First-principles data

| formula | symmetry | system | functional | remark | result | experiment |
|---|---|---|---|---|---|---|
| monoclinic MgSc₂In₃ | P2/m | - | r2SCAN+D3(BJ)-ATM | - | density of electronic states g(E) within roughly 0.4 eV on either side of the Fermi level 0.576 states/eV per atom | - |
| orthorhombic MoPt₂ | Immm | (100) in-plane biaxial strain of +1.6% | MEAM (force field) | - | volume per atom 15.1 Å³ per atom | unstrained MoPt2 (Immm): volume = 14.77 Å³/atom (diffraction) |
| monoclinic Sn₅Ge₄Si₃ | Cm | - | PET-OMat-S (machine-learned potential) | - | elastic Debye temperature θ_D 268.3 K | - |
| orthorhombic CuGaSTe | I2₁2₁2₁ | - | GGA-PBEsol | doubtful | mean κ_lat (T = 300 K) 6.890 W m-1 K-1; mean phonon thermal conductivity κ_ph at room temperature, excluding phonon-isotope scattering 7.019 W m-1 K-1 | - |
| monoclinic Ba₃SrZn₂S₆ | Cm | - | HISS | - | calculated minimum direct energy gap 3.497 eV | - |
| Mg3Ti2 | R-3m | on the lattice of Mg3Hf2 | r²SCAN | - | mean NN distance 3.036 Å; average distance from the Ti site to its 12 nearest neighbors 3.095 Å | - |
| Ag2CuRu | P4mm | - | PBEsol+SOC | - | density of electronic states g(E) within roughly 0.2 eV on either side of the Fermi level 0.962 states/eV per atom; Fermi-surface average of v_F 3.337 10⁵ m/s | - |
| W2MoSi6 | Fmmm | - | GGA-PBEsol | - | intrinsic resistivity at 300 K 12.4 uOhm cm | - |
| tetragonal TiPtZn | P4/nmm | - | GGA-PBEsol | - | lowest Γ-point phonon frequency excluding acoustic modes (imaginary reported as negative) 75.84 cm⁻¹ | - |
| tetragonal Cs₄RbCuO₂S | P4/mmm | - | r²SCAN | without LO-TO splitting | top zone-centre optical mode 624 cm⁻¹ | - |
| orthorhombic copper germanium selenide | - | - | r²SCAN | - | volume per atom 21.6 Å³ per atom | Cu2GeSe3 (Cc): volume = 21.48 Å³/atom (293 K, diffraction) |
| tetragonal AlNb₂GaSb₂ | P4̄m2 | - | HSE06 | - | ΔH_f -0.34 eV atom⁻¹ | - |
| zinc-blende indium antimonide | - | - | r²SCAN | - | volume per atom 35.2 Å³ per atom | volume = 33.85 Å³/atom (diffraction) |
| monoclinic In₂PbGeTe₂ | Cm | - | optPBE-vdW | - | ΔH_mix relative to InGeTe (R3̄m) and InPbTe (R3̄m) -0.350 meV/atom | - |
| rhombohedral Cd₂HgZnS₄ | R3m | under uniaxial strain of +1% in the [11̄00] direction | Stillinger-Weber (force field) | - | volume per atom 23.6 Å³ per atom | - |
| monoclinic Sc₆AsP₂Se₃ | C2/m | - | LDA | - | ΔH_f -1.74 eV atom⁻¹ | - |
| rhombohedral potassium azide | R3̄m | - | HSE06 | - | volume per atom 20.9 Å³ per atom | KN3 (I4/mcm): volume = 16.62 Å³/atom (diffraction) |
| rhombohedral Al₅P₃Sb₂ | R3m | - | GGA-PBEsol | doubtful: the gap is so narrow that the bands may be inverted | harmonic mean of the directional hole effective masses 0.249 m₀ | - |
| hexagonal NaLi₅ | P6̄2m | - | GGA-PBEsol | - | density of electronic states g(E) within roughly 0.4 eV on either side of the Fermi level 0.471 states/eV per atom; highest Γ-point phonon frequency of the simulation cell 291.1 cm⁻¹; mixing enthalpy (reference states: Na and Li, both in space group P63/mmc) 30.56 meV/atom | - |
| monoclinic Zn₂CoNi | C2/m | - | r²SCAN | - | net spin moment 0.49 μB per atom | - |
| cubic Cu₇Sn | Fm3̄m | - | rVV10 | - | volume per atom 13.6 Å³ per atom | - |
| triclinic Si₄S₇O | P1 | - | r²SCAN | without LO-TO splitting | top zone-centre optical mode 998 cm⁻¹ | - |
| hexagonal V₄InGeN₂ | P6̄m2 | - | PBEsol+DMFT | - | long-time d-shell moment in the paramagnet (maximum over sites) 0.314 μ_B; largest instantaneous d-shell moment m_inst 1.873 μ_B; quasiparticle mass renormalization 1.340 | - |
| trigonal GaAlSeS | P3m1 | (0001) in-plane biaxial strain of -2% | PET-OMAD-S+D3(BJ) (machine-learned potential) | - | volume per atom 20.9 Å³ per atom | - |